| formula | space group | system | expt. | method | remark | V/N [A^3/atom] |
|---|---|---|---|---|---|---|
| Zr3SiO8 | Pmm2, orthorhombic | - | - | SevenNet-0 (machine-learned potential) | - | 11 |
| Ba3Ti2SnO9 | Pmm2 | +1.6% uniaxial strain along [100] | - | rigid-ion Morse (force field) | doubtful | 13 |
| GeSi3C3Sn | P3m1 | +1.5% biaxial strain in the (0001) plane | - | GFN1-xTB (tight binding) | - | 15 |
| Y3ScO6 | Cm, monoclinic | - | - | PBE | - | 13 |
| TaNbO5 | Cm, monoclinic | - | - | PBE | doubtful: it relaxed to a cell whose proportions differ from the given one's by over 8% | 18 |
| rock-salt VC | Fm-3m, cubic | - | volume 9.14 Å³/atom (diffraction) | GFN1-xTB (tight binding) | - | 9 |
| HgNSe3 | C2/m, monoclinic | - | - | PBE+D3(BJ) | - | 21 |
| L12 ScIn3 | - | - | volume 22.18 Å³/atom (diffraction) | PBEsol | - | 22 |